First-principles data

1. strontium zirconium titanium oxide (Sr3ZrTi2O9) (No. 164), +1.5% shear, axes [11-20] and [0001]: hybrid DFT (HSE06) computed smallest direct gap 3.972 eV
2. WSiO4 (No. 216): DFT-PBEsol computed bandgap 0.00 eV
3. ScCd (Pm-3m), on the lattice of ScAg: PBEsol+SOC density of states within about 0.2 eV of the Fermi energy 1.079 states/eV per atom, mean Fermi velocity ⟨v_F⟩ 3.143 10⁵ m/s
4. Ni2AuAlSb2 (R3m), -3.6% biaxial strain in the (0001) plane: DFT-PBEsol computed bandgap 0.00 eV
5. NiCu2Zn (P4/mmm), -1.5% uniaxial strain along [001]: DFT-PBE density of states within about 0.2 eV of the Fermi energy 0.291 states/eV per atom, mean Fermi velocity ⟨v_F⟩ 6.302 10⁵ m/s, energy relative to the unstrained structure 0.972 meV per atom, longitudinal stress in uniaxial tension (+) or compression (−) -1.620 GPa
6. BiTe (R-3m): PET-MAD-S 1.6 (machine-learned potential) (remark: doubtful: it relaxed to a cell whose proportions differ from the given one's by over 8%) average volume per atom 33.6 Å^3/atom [experiment: BiTe (P-3m1): volume = 33.94 Å³/atom (diffraction)]
7. NbWSe2Te2 (No. 156): DFT-PBE (remark: doubtful: it includes the strain energy of another functional's geometry) formation energy -0.42 eV/atom
8. magnesium metasilicate (No. 8), ε_biax = +1.5% in the (100) plane: HSE06@PBE computed smallest direct gap 3.740 eV [experiment: unstrained MgSiO3 (enstatite, Pbca): band gap = 8.8 eV (300 K, normal-incidence specular reflectance)]
9. Ga4P3As (Cm): DFT-PBEsol formation energy -0.38 eV/atom
10. 2H-VSe2 (P63/mmc): DFT (LDA) (remark: doubtful: it includes the strain energy of another functional's geometry) formation energy -0.72 eV/atom
11. tantalum titanium silicide (TaTiSi2) (No. 65): DFT-PBE (remark: doubtful) density of states within about 0.2 eV of the Fermi energy 0.543 states/eV per atom
12. Li4Cl3Br (No. 12), biaxially strained by +2.4% in the (010) plane, cell otherwise fixed: DFT (r2SCAN) (remark: doubtful) direction-averaged hole mass m_h (harmonic mean) 1.061 m_e
13. MoSSe, freestanding sheet: DFT-PBE (remark: doubtful) ionization energy 6.04 eV
14. Lu2Ge2O5 (P-3m1): rVV10 conduction-band effective mass 0.35 m_e
15. magnesium hafnate (No. 12): MACE-MPA-0 (machine-learned potential) bulk modulus K 127 GPa
16. GeSiCSn (No. 6), biaxially strained by -1.5% in the (010) plane, cell otherwise fixed: DFT-PBEsol computed bandgap 0.00 eV